Calculated properties

- In3Ga4AlSb8 (space group Pm), neutral gallium-on-indium antisite (site 2 of 3), 32 atoms/cell: HISS+SOC calculated largest energy gap near the Fermi level 0.457 eV, calculated energy separation between the highest filled and lowest empty states 0.457 eV
- potassium tantalum oxide (KTaO3) (space group C2/c), neutral tantalum-site vacancy (6-fold site), 40 atoms/cell: r2SCANh calculated largest energy gap near the Fermi level 4.119 eV, calculated energy separation between the highest filled and lowest empty states 0.408 eV, total spin magnetic moment of the cell 1 μB, highest spin moment of any atom 0.201 μB [experimental value: undoped KTaO3 (Pm-3m): band gap = 3.6 eV (powder, diffuse reflectance absorption spectroscopy)]
- Al5NAs4 (space group Cm): PBE0-1/3 calculated largest energy gap near the Fermi level 2.566 eV, calculated energy separation between the highest filled and lowest empty states 2.566 eV
- Cd3ZnSe2Te2 (space group R3m), neutral selenium-site vacancy (site 1 of 2), 32 atoms/cell: r2SCAN+D4 calculated largest energy gap near the Fermi level 0.619 eV, calculated energy separation between the highest filled and lowest empty states 0.619 eV